First-principles data

Calculations on KAgTe (P63/mmc) with HSEsol yield a mean atomic volume of 31.1 Å^3/atom. With r2SCAN+U, we obtain for Ba2Co2O5 (P21/c) a total magnetic moment per atom of 0.00 Bohr magnetons per atom. With DFT (r2SCAN), we obtain for Na2O (I4/mmm) a total magnetic moment per atom of 0.00 Bohr magnetons per atom. With DFT-PBE, we obtain for GaPd2 (Pnma) a bulk modulus B of 150 GPa. Calculations on scheelite SrWO4 (I41/a) with r2SCAN+rVV10 yield a total magnetic moment per atom of 0.00 Bohr magnetons per atom. With DFT (r2SCAN), we obtain for Al4Co8Fe3Hf (Pm-3m) a largest local moment of 2.97 Bohr magnetons, a magnetisation μ0M of 0.98 T, a magnitude of the spin polarisation P at the Fermi energy of 100 % and an E(lowest non-FM order) − E(FM) of 135 meV per magnetic atom. Calculations on Cu2BaSiSe4 (Ama2) with HSEsol yield a formation enthalpy of -0.97 eV atom⁻¹. Calculations on Zn4Pt3Rh (Im-3m) with DFT-PBE yield a bulk modulus B of 177 GPa. With DFT (r2SCAN), we obtain for K4Nb3O8(OH)2 (Amm2) a bulk modulus B of 113 GPa. Experimentally, S2Br2 (Aea2) has a volume of 30.02 Å³/atom (diffraction). With r2SCAN+D4, we obtain for S2Br2 (Aea2) a mean atomic volume of 31.3 Å^3/atom. Calculations on BiLa4O4I (Cmmm) with r2SCAN+rVV10 yield a calculated minimum vertical gap between the valence and conduction bands of 1.88 eV. Measurements on Cr2O3(H2O) (phase not stated) find a formation enthalpy of -358 kcal/mol, or -1.94 eV/atom (298 K). Calculations on α-CrO2H (R3m) with DFT-PBE yield a formation enthalpy of -1.62 eV atom⁻¹.